PdNiSi (palladium nickel silicide) in #216 was studied in DFT (PBEsol), where its cell volume per atom equals 14 Å³/atom.
ZrSiO4 in Cmmm was studied in SevenNet-0 (machine-learned potential), where its cell volume per atom equals 11 Å³/atom. As measured, ZrSiO4 (I41/amd) has a volume of 10.97 Å³/atom (diffraction).
Within MACE-MPA-0 (machine-learned potential), Li8RhO6 (lithium rhodium oxide) in #185 is found to have a cell volume per atom of 10 Å³/atom.
Within PET-OMat-S (machine-learned potential), ZrNb5CN5 in #156 (+1% [11-20] uniaxial strain) is found to have a cell volume per atom of 11 Å³/atom.
BaSrTiPbO6 in #25 was studied in PET-OMat-S (machine-learned potential), where its cell volume per atom equals 15 Å³/atom.
HfZr2TiO8 in I-4 (+1% uniaxial strain along [001]) was studied in DFT (PBEsol), where its cell volume per atom equals 11 Å³/atom.
Within DFT (PBEsol), K2AuSbCl6 in #225 is found to have a cell volume per atom of 29 Å³/atom.
Within GFN1-xTB (tight binding), CoNiSi4 (cobalt nickel silicide) in #123 ((001) plane strained biaxially by -1%) is found to have a cell volume per atom of 14 Å³/atom.
HfTiN2 (hafnium titanium nitride) in #123 was studied in DFT (PBE), where its cell volume per atom equals 11 Å³/atom.
Within DFT (PBE), gallium nitride (GaN) (-1% [0001] uniaxial strain) is found to have a cell volume per atom of 12 Å³/atom. In the lab, unstrained GaN (P63mc) shows a volume of 11.52 Å³/atom (diffraction).
intermetallic MnFe2 in #12 ((001) plane strained biaxially by +0.75%) was studied in MEAM (force field), where its cell volume per atom equals 12 Å³/atom.
intermetallic LiRuIn2 in #225 ((110) plane strained biaxially by +4.5%) was studied in DFT-LDA, where its cell volume per atom equals 17 Å³/atom. As measured, unstrained LiRuIn2 (Fm-3m) has a volume of 16.69 Å³/atom (diffraction).
Within SevenNet-0 (machine-learned potential), Hf2Ti2TaN5 (hafnium titanium tantalum nitride) in #160 is found to have a cell volume per atom of 11 Å³/atom.
Within DFT (PBEsol), Ge5SiC2 in R3m (-2% biaxial strain in the (0001) plane) is found to have a cell volume per atom of 16 Å³/atom.
NaCl-type zirconium monosulfide was studied in MACE-MPA-0 (machine-learned potential), where its cell volume per atom equals 18 Å³/atom. In experiments on ZrS (P4/nmm), the volume is 19.88 Å³/atom (diffraction).
InGa7Se8 (indium gallium selenide) in #156 was studied in PET-OMAD-S+D3(BJ) (machine-learned potential), where its cell volume per atom equals 23 Å³/atom.